Computed values

compound  symmetry  case  expt.  theory  remark  highest zone-center phonon frequency [cm-1]
CsNa₂BiSe₄  I4̄2m, tetragonal  -  -  DFT (PBEsol)  without LO-TO splitting  205
BeZn₃SSe₃  Cm, monoclinic  -  -  PET-OMat-S (machine-learned potential)  without LO-TO splitting  473
Cu₃In₄  C2/m, monoclinic  -  -  SevenNet-0 (machine-learned potential)  without LO-TO splitting  214
CS₁₄  R3̄m, rhombohedral  at 1.5 GPa  -  r²SCAN+D3(BJ)  without LO-TO splitting  1551
SiS₂  P2₁/c, monoclinic  on the lattice of GeS2  unstrained SiS2 (bulk chain structure of edge-sharing tetrahedra, Ibam): highest zone-centre phonon 630 cm⁻¹ (Raman)  rVV10  without LO-TO splitting  580
Zr₅Ga₂C₃  R3̄m, rhombohedral  -  -  PET-MAD-S 1.6 (machine-learned potential)  without LO-TO splitting  595
HgCdSeTe  R3m  on the lattice of HgZnSeTe  -  PET-OMat-S (machine-learned potential)  without LO-TO splitting  194
Ba₂MgSO₆  Fm3̄m, cubic  on the lattice of Sr2MgSO6  -  DFT (PBEsol)  without LO-TO splitting  760